Calculations on Co6Ga5Ge in Cmmm with DFT-r2SCAN yield a largest local moment of 0.82 μ_B, a net magnetization of 0.00 T, a Fermi-level spin polarization magnitude of 0.00 % and a magnetic energy difference ΔE = E_other − EFM (lowest-energy other order) of -21 meV per magnetic atom.
Calculations on lanthanum silver ruthenium oxide (LaAgRuO4) in Pmc2_1 with DFT-r2SCAN yield a crystallographic density Dx of 6.83 g/cc, an energy relative to the most stable decomposition products of 91 meV/atom, a cohesive energy of the solid of 5.35 eV per atom and a Fermi-level density of states of 0.20 per eV per atom.
Calculations on the V-Fe-Ir-Ga compound VFe6Ir2Ga3 in Imm2 with r2SCAN+rVV10 yield a theoretical energy gap of 0.0 eV.
With DFT-HSE06, we obtain for titanium rhenium oxide (TiReO4) in C2/m a theoretical energy gap of 1.1 eV.
With DFT-r2SCAN, we obtain for NbGe5 in P2 a total magnetic moment per atom of 0.0 μB per atom.
With r2SCAN+rVV10, we obtain for the (221) surface of In2BiSb in Cmmm (remark: perhaps lowered by a distortion) a surface energy σ of 0.4 J/m^2.
With DFT-r2SCAN, we obtain for gallium ruthenium oxide (Ga5RuO4) in P4/mmm an E_form of -1.1 eV per atom.
With DFT-r2SCAN, we obtain for Be4SiN4 in Pmma a rigidity modulus of 201 GPa and a Young's modulus of elasticity of 472 GPa.
Calculations on lutetium gallium oxide (LuGaO) in Pc with DFT-r2SCAN yield an E_form of -2.3 eV per atom.
With DFT-r2SCAN, we obtain for strontium lanthanum scandium oxide (Sr2LaScO5) in Pm an E_form of -3.4 eV per atom.
Calculations on scandium niobate in I4_1md with DFT-r2SCAN yield a total magnetic moment per atom of 0.0 μB per atom.
Calculations on ZnMnO2 in I-42d with DFT-r2SCAN yield a total magnetic moment per atom of 0.0 μB per atom.
Calculations on cesium gold iodide (Cs2AuI) in Fm-3m with r2SCANh yield an E_form of -1.1 eV per atom.
With DFT-r2SCAN, we obtain for yttrium zirconium iridium oxide (YZrIrO6) in P2/c an atomic volume of 12 A^3/atom.
Calculations on Li2FeN2 in Ibam with DFT-PBEsol yield a largest local moment of 1.03 μ_B, a net magnetization of 0.00 T, a Fermi-level spin polarization magnitude of 0.00 % and a magnetic energy difference ΔE = E_other − EFM (lowest-energy other order) of -36 meV per magnetic atom.
Calculations on silver nickel telluride (Ag4NiTe4) in Immm with r2SCAN+rVV10 yield an E_form of 0.0 eV per atom.
With DFT-PBEsol, we obtain for MnFeH2 in P4/mmm a bulk modulus B0 of 242 GPa.
In experiments on TiO2 (P42/mnm), the volume is 10.39 Å³/atom (300 K, diffraction). Calculations on TiO2 in I-42d with DFT-r2SCAN yield an atomic volume of 16 A^3/atom.
With DFT-r2SCAN, we obtain for Ge2NbO6 in R-3m a crystallographic density Dx of 5.19 g/cc, an energy relative to the most stable decomposition products of 305 meV/atom, a cohesive energy of the solid of 5.35 eV per atom and a Fermi-level density of states of 0.18 per eV per atom.
Calculations on K2Na6Bi2O4Te3 in P-1 with r2SCAN+rVV10 yield an atomic volume of 25 A^3/atom.
Calculations on Sr2NiIrO6 in P21/c with r2SCAN+U yield a total magnetic moment per atom of 0.0 μB per atom.
With DFT-r2SCAN, we obtain for Sr3Nb2As4 in C2/m an energy relative to the most stable decomposition products of 118 meV/atom and a Fermi-level density of states of 0.34 per eV per atom.
Calculations on Sr2VO4F in P-1 with r2SCAN+rVV10 yield an atomic volume of 15 A^3/atom.
Calculations on calcium hafnium arsenide (Ca4HfAs4) in Cm with DFT-r2SCAN yield a crystallographic density Dx of 4.55 g/cc, an energy relative to the most stable decomposition products of 46 meV/atom, a cohesive energy of the solid of 4.23 eV per atom and a Fermi-level density of states of 0.08 per eV per atom.
As measured, ZrB (cubic, Fm-3m) has a band gap of 0 eV (a metal, no gap). With DFT-r2SCAN, we obtain for zirconium monoboride in Pnma a theoretical energy gap of 0.0 eV.
With DFT-r2SCAN, we obtain for potassium zinc gallium phosphide (KZnGaP2) in I-4m2 a crystallographic density Dx of 3.56 g/cc, an energy relative to the most stable decomposition products of 85 meV/atom and a cohesive energy of the solid of 2.87 eV per atom.
Calculations on gallium chromium molybdenum telluride (GaCrMoTe4) in R3m with DFT-r2SCAN (remark: the magnetic order is undecided) yield a largest local moment of 3.20 μ_B, a net magnetization of 0.19 T and a magnetic energy difference ΔE = E_other − EFM (lowest-energy other order) of 0.0 meV per magnetic atom.
With DFT-r2SCAN, we obtain for yttrium magnesium gold oxide (YMgAuO3) in R3m a crystallographic density Dx of 6.72 g/cc, an energy relative to the most stable decomposition products of 81 meV/atom and a cohesive energy of the solid of 5.54 eV per atom.
With r2SCAN+U, we obtain for manganese vanadium oxide (MnVO3) in Cmcm a rigidity modulus of 27 GPa and a Young's modulus of elasticity of 75 GPa.
In experiments on SiO2 (P3221), the volume is 12.56 Å³/atom (diffraction). With DFT-r2SCAN, we obtain for alpha-quartz silicon dioxide an atomic volume of 13 A^3/atom.
Calculations on SrTiO2(TeO3) in P-1 with DFT-r2SCAN yield a theoretical smallest direct gap of 3.21 eV.
Calculations on strontium mercury arsenide (SrHg2As2) in P-3m1 with r2SCAN+rVV10 yield an E_form of -0.5 eV per atom.